Computed values

rhombohedral Nb2V3Al (R-3m); DFT (r2SCAN) (remark: doubtful); phonon-limited in-plane resistivity ρab at 300 K: 121.5 μΩ·cm; phonon contribution to the c-axis resistivity at 300 K: 94.15 μΩ·cm; e-ph coupling constant: 1.623; electron mean free path at 300 K: 1.115 nm
MgAlB4 (P6/mmm), 1 + 1 superlattice; DFT (r2SCAN); phonon-limited in-plane resistivity ρab at 300 K: 3.281 μΩ·cm; phonon contribution to the c-axis resistivity at 300 K: 5.217 μΩ·cm; e-ph coupling constant: 0.253; electron mean free path at 300 K: 45.49 nm
hexagonal LaSi2 (P6/mmm); DFT (r2SCAN) (remark: doubtful); phonon-limited in-plane resistivity ρab at 300 K: 28.66 μΩ·cm; phonon contribution to the c-axis resistivity at 300 K: 71.58 μΩ·cm; e-ph coupling constant: 1.238; electron mean free path at 300 K: 2.836 nm; vs experiment: LaSi2 (I41/amd): resistivity = 274 μΩ cm (298 K)
hexagonal CaCu2Al (P6_3/mmc), on the lattice of BaCu2Al; DFT (r2SCAN); phonon-limited in-plane resistivity ρab at 300 K: 12.13 μΩ·cm; phonon contribution to the c-axis resistivity at 300 K: 78.36 μΩ·cm; e-ph coupling constant: 0.732; electron mean free path at 300 K: 7.202 nm
tetragonal NbSn2 (I4/mcm); DFT-PBEsol; phonon-limited in-plane resistivity ρab at 300 K: 37.89 μΩ·cm; phonon contribution to the c-axis resistivity at 300 K: 24.44 μΩ·cm; e-ph coupling constant: 0.755; electron mean free path at 300 K: 4.978 nm
tetragonal Mg2Sc2Cu3Zn (P-4m2); DFT (r2SCAN); phonon-limited in-plane resistivity ρab at 300 K: 18.01 μΩ·cm; phonon contribution to the c-axis resistivity at 300 K: 18.10 μΩ·cm; e-ph coupling constant: 0.410; electron mean free path at 300 K: 6.303 nm
hexagonal TiNiCuAl (P-6m2), on the lattice of ZrNiCuAl; DFT (r2SCAN); phonon-limited in-plane resistivity ρab at 300 K: 73.84 μΩ·cm; phonon contribution to the c-axis resistivity at 300 K: 326.7 μΩ·cm; e-ph coupling constant: 1.192; electron mean free path at 300 K: 2.746 nm
trigonal Mo2RuAl9 (P312); DFT (r2SCAN); phonon-limited in-plane resistivity ρab at 300 K: 58.04 μΩ·cm; phonon contribution to the c-axis resistivity at 300 K: 64.57 μΩ·cm; e-ph coupling constant: 0.716; electron mean free path at 300 K: 4.082 nm
D019 Ti3In (P6_3/mmc); DFT (r2SCAN); phonon-limited in-plane resistivity ρab at 300 K: 97.81 μΩ·cm; phonon contribution to the c-axis resistivity at 300 K: 42.25 μΩ·cm; e-ph coupling constant: 0.298; electron mean free path at 300 K: 4.313 nm
tetragonal PdGe (P4/nmm); DFT-PBEsol; phonon-limited in-plane resistivity ρab at 300 K: 12.39 μΩ·cm; phonon contribution to the c-axis resistivity at 300 K: 6.868 μΩ·cm; e-ph coupling constant: 0.244; electron mean free path at 300 K: 18.11 nm; vs experiment: PdGe (Pnma): resistivity = 30 μΩ cm (film, 295 K), resistivity = 13 μΩ cm (grown by annealing Pd film on undoped Ge(001))
NbMoRuC (P-6m2); DFT (r2SCAN); phonon-limited in-plane resistivity ρab at 300 K: 38.32 μΩ·cm; phonon contribution to the c-axis resistivity at 300 K: 64.48 μΩ·cm; e-ph coupling constant: 0.814; electron mean free path at 300 K: 2.415 nm
Sc3S2 (R-3m), +2.4% uniaxial strain along [0001], other dimensions held; DFT (r2SCAN); phonon-limited in-plane resistivity ρab at 300 K: 108.8 μΩ·cm; phonon contribution to the c-axis resistivity at 300 K: 71.19 μΩ·cm; e-ph coupling constant: 0.437; electron mean free path at 300 K: 2.749 nm
hexagonal Ta4GaZnC2 (P-6m2); DFT (r2SCAN); phonon-limited in-plane resistivity ρab at 300 K: 22.31 μΩ·cm; phonon contribution to the c-axis resistivity at 300 K: 67.03 μΩ·cm; e-ph coupling constant: 0.341; electron mean free path at 300 K: 7.131 nm
trigonal ZnNiSb2 (P-3m1), on the lattice of AuNiSb2; DFT (r2SCAN); phonon-limited in-plane resistivity ρab at 300 K: 21.80 μΩ·cm; phonon contribution to the c-axis resistivity at 300 K: 25.77 μΩ·cm; e-ph coupling constant: 0.504; electron mean free path at 300 K: 6.966 nm
tetragonal Ti5WAu2 (P-4m2); DFT (r2SCAN); phonon-limited in-plane resistivity ρab at 300 K: 51.31 μΩ·cm; phonon contribution to the c-axis resistivity at 300 K: 106.2 μΩ·cm; e-ph coupling constant: 0.650; electron mean free path at 300 K: 3.394 nm
hexagonal Hf3ZrMo2N6 (P-6m2); DFT (r2SCAN) (remark: doubtful); phonon-limited in-plane resistivity ρab at 300 K: 194.2 μΩ·cm; phonon contribution to the c-axis resistivity at 300 K: 218.7 μΩ·cm; e-ph coupling constant: 1.623; electron mean free path at 300 K: 1.284 nm
tetragonal WIr4Al3 (P4/mmm), on the lattice of WCu4Al3; DFT-PBEsol; phonon-limited in-plane resistivity ρab at 300 K: 5.754 μΩ·cm; phonon contribution to the c-axis resistivity at 300 K: 5.934 μΩ·cm; e-ph coupling constant: 0.247; electron mean free path at 300 K: 29.48 nm
Co2AlGe2 (P-3m1), on the lattice of Co2AlSi2; DFT-PBEsol; phonon-limited in-plane resistivity ρab at 300 K: 9.055 μΩ·cm; phonon contribution to the c-axis resistivity at 300 K: 13.06 μΩ·cm; e-ph coupling constant: 0.190; electron mean free path at 300 K: 15.75 nm
tetragonal Pt2CdAl (P4/mmm), on the lattice of Pt2CdZn; DFT-PBEsol; phonon-limited in-plane resistivity ρab at 300 K: 5.873 μΩ·cm; phonon contribution to the c-axis resistivity at 300 K: 4.457 μΩ·cm; e-ph coupling constant: 0.229; electron mean free path at 300 K: 29.25 nm
tetragonal ZnLaPt (P4/nmm); DFT (r2SCAN); phonon-limited in-plane resistivity ρab at 300 K: 25.85 μΩ·cm; phonon contribution to the c-axis resistivity at 300 K: 97.22 μΩ·cm; e-ph coupling constant: 0.592; electron mean free path at 300 K: 4.441 nm
tetragonal VWMo2Si8 (P4/mmm); DFT (r2SCAN); phonon-limited in-plane resistivity ρab at 300 K: 19.28 μΩ·cm; phonon contribution to the c-axis resistivity at 300 K: 70.68 μΩ·cm; e-ph coupling constant: 0.195; electron mean free path at 300 K: 16.20 nm
tetragonal Cu3Pt (I4/mmm); DFT-PBEsol; phonon-limited in-plane resistivity ρab at 300 K: 2.902 μΩ·cm; phonon contribution to the c-axis resistivity at 300 K: 2.550 μΩ·cm; e-ph coupling constant: 0.101; electron mean free path at 300 K: 35.32 nm; vs experiment: Cu3Pt (Fm-3m): resistivity = 1.8 μΩ cm (298 K, disordered, phonon part only); Cu3Pt (disordered fcc (A1), Fm-3m): resistivity = 1.8 μΩ cm (298 K, phonon part only, residual resistivity subtracted)
ScTi2Ga4 (I4/mmm); DFT (r2SCAN); phonon-limited in-plane resistivity ρab at 300 K: 42.62 μΩ·cm; phonon contribution to the c-axis resistivity at 300 K: 23.00 μΩ·cm; e-ph coupling constant: 0.396; electron mean free path at 300 K: 4.720 nm
rhombohedral HfZrVN2 (R3m), on the lattice of HfZrNbN2; DFT-PBEsol; phonon-limited in-plane resistivity ρab at 300 K: 63.21 μΩ·cm; phonon contribution to the c-axis resistivity at 300 K: 26.36 μΩ·cm; e-ph coupling constant: 0.582; electron mean free path at 300 K: 3.298 nm